Computed values

Calculations on zinc-blende SiGe (No. 216) ((110)-plane biaxial strain: +2.4%) with HSEsol yield a theoretical smallest direct gap of 1.844 eV. Calculations on Zn2SSe (P3m1) (-2.25% uniaxial strain along [0001], other dimensions held) with HSE06@PBE yield a theoretical smallest direct gap of 2.789 eV. Calculations on Rb2AgInCl6 double perovskite ((001)-plane biaxial strain: -1.5%) with mBJ yield a theoretical smallest direct gap of 2.319 eV. Calculations on Al4PAs3 (No. 8) with PBEsol+D3(BJ) yield a theoretical smallest direct gap of 1.677 eV. With hybrid DFT (HSE06), we obtain for cuprite Cu2O (under uniaxial strain of +3% in the [111] direction, other dimensions fixed) a theoretical smallest direct gap of 1.950 eV. In the lab, unstrained Cu2O (Pn-3m) shows a band gap of 2.2 eV (0 K). With HSE06@PBE, we obtain for SiO2 (No. 33) ((001)-plane biaxial strain: -1.5%) a theoretical smallest direct gap of 7.500 eV. Experiment gives unstrained SiO2 (P42/mnm) an optical gap of 8.75 eV (single crystal, 290 K, optical absorption threshold). Calculations on MgZnO2 (No. 160) with GW (G₀W₀@PBE) yield a theoretical smallest direct gap of 3.266 eV. When MgZnO2 (alloy, P63mc) is measured, the band gap is 4.5 eV (film). Calculations on Zr3N4 (No. 220) with HSE06@PBE yield a theoretical smallest direct gap of 2.865 eV. Experimentally, Zr3N4 (cubic (c-Zr3N4), I-43d) has a band gap of 1.6 eV. Calculations on La2O2Se (No. 164) with GW (G₀W₀@PBE) yield a theoretical smallest direct gap of 4.295 eV. With DFT (PBE), we obtain for tetragonal SrHfO3 (uniaxial strain ε = +0.75% along [100]) a theoretical smallest direct gap of 4.076 eV. When SrHfO3 (Pnma) is measured, the band gap is 6.1 eV (film, spectroscopic ellipsometry). Calculations on PbCdGeS4 (No. 82) ((001)-plane biaxial strain: +1.2%) with HSE06@PBE yield a theoretical smallest direct gap of 3.097 eV. With DFT (PBE), we obtain for GeCO4 (No. 5) (at 7.5 GPa) a theoretical smallest direct gap of 3.186 eV. Calculations on a nanosheet of WMoSe4 (biaxially strained in plane by +3%) with HSE06@PBE yield a theoretical smallest direct gap of 1.835 eV. Calculations on NaSi (No. 15) with DFT (PBEsol) yield a theoretical smallest direct gap of 1.214 eV. Calculations on BaTiO3 (No. 38) (under uniaxial strain of +3% in the [010] direction, other dimensions fixed) with DFT (PBEsol) yield a theoretical smallest direct gap of 2.736 eV. In the lab, unstrained BaTiO3 (P4mm) shows a smallest direct gap of 3.05 eV (298 K, optical absorption). Calculations on cubic perovskite KNbO3 with DFT (PBEsol) yield a theoretical smallest direct gap of 2.168 eV.